Compound; Space group; Case; Functional; V/N [Å³ per atom]; measured
CoNiAs; P4/nmm, tetragonal; -; DFT (PBEsol); 12.0; -
Au3Ag2; C2/m; -1.2% biaxial strain in the (001) plane; HSE06 hybrid DFT; 17.4; -
wurtzite BP; P63mc, hexagonal; +1.5% (11-20) biaxial strain; r2SCAN meta-GGA; 12.0; unstrained BP (F-43m): volume = 11.77 Å³/atom (diffraction)
Hf3ScPd2Au6; I4mm, tetragonal; -; r2SCAN meta-GGA; 17.9; -
Pd; -; [111] axis strained uniaxially by -0.8%; r2SCAN meta-GGA; 14.9; unstrained Pd (Fm-3m): volume = 14.71 Å³/atom (diffraction)
BaCdOSe; P63mc, hexagonal; +0.75% (0001) biaxial strain; rMS-RPBEl; 26.6; -
CsHBrI; Pm, monoclinic; -; DFT-LDA; 37.2; -
ordered Mg0.2Zn0.8S0.6Te0.4; Imm2, orthorhombic; [100] axis strained uniaxially by +2%; PET-OMat-S (machine-learned potential); 24.6; -